Simulation summary

When CuGe3NiO8 (Cm) is calculated with DFT-r2SCAN, the volume is 10.2 Å³/atom. We ran DFT-r2SCAN on BaCuSnGe2 (I4mm) and found that its volume is 23.2 Å³/atom. When AlF6La (R-3) is calculated with DFT-PBEsol (remark: doubtful), the volume is 17.3 Å³/atom. When ClHTl (I4/mmm) is calculated with DFT-PBEsol (remark: doubtful: two programs disagree under PBEsol), the volume is 27.8 Å³/atom. We ran DFT-PBEsol on GaLaMn (P4/nmm) (remark: not the ground state) and found that its volume is 21.1 Å³/atom. We ran r²SCAN+rVV10+SOC on Na2S3SeTa2 (P3m1) and found that its volume is 18.0 Å³/atom. We ran DFT-r2SCAN on AuGaSe2 (P42/m) and found that its volume is 30.8 Å³/atom. We ran SCAN+rVV10 on AlHf2Zr (P4/mmm) and found that its volume is 19.9 Å³/atom. When NaS2Sn (R-3m) is calculated with PET-MAD-S 1.6 (machine-learned potential), the volume is 22.1 Å³/atom. When AuGaLa4 (P4/mmm) is calculated with MACE-MPA-0 (machine-learned potential), the volume is 30.8 Å³/atom. When AgCaCu (Imma) is calculated with MACE-MPA-0 (machine-learned potential), the volume is 20.3 Å³/atom. We ran OFR2 on BrF3K2Pd (Amm2) and found that its volume is 19.5 Å³/atom. We ran DFT-r2SCAN on Cd5MgS4SeTe (Pm) and found that its volume is 27.0 Å³/atom. We ran PET-OMat-S (machine-learned potential) on Cu3VY2 (R-3m) and found that its volume is 17.8 Å³/atom. When Fe2O6Sr (P-31m) is calculated with OFR2 (remark: not the ground state), the volume is 12.3 Å³/atom. When F4MnRb2 (I4/mmm) is calculated with DFT-PBEsol (remark: not the ground state), the volume is 17.5 Å³/atom. We ran vdW-DF3-opt1 on SnAs (P63/mmc) and found that its volume is 23.9 Å³/atom. When Ca2EuIn3La3Zn3 (Imm2) is calculated with PET-OMat-S (machine-learned potential), the volume is 28.6 Å³/atom. When YRhAl5 (P4/mmm) is calculated with r²SCAN+rVV10, the volume is 17.9 Å³/atom. We ran DFT-HSE06 on CrNb8 (I4/mmm) and found that its volume is 17.1 Å³/atom. In the lab, CoPt3 (Pm-3m) shows a volume of 14.06 Å³/atom (diffraction). We ran DFT-HSE06 on CoPt3 (I4/mmm) and found that its volume is 14.7 Å³/atom. We ran PBEsol+D3(BJ) on stannite Cu2HgS4Sn and found that its volume is 20.3 Å³/atom. When NbRh7 (Fm-3m) is calculated with DFT-r2SCAN, the volume is 14.1 Å³/atom. When S4SeTeZn6 (Cm) is calculated with Stillinger-Weber (force field), the volume is 21.9 Å³/atom.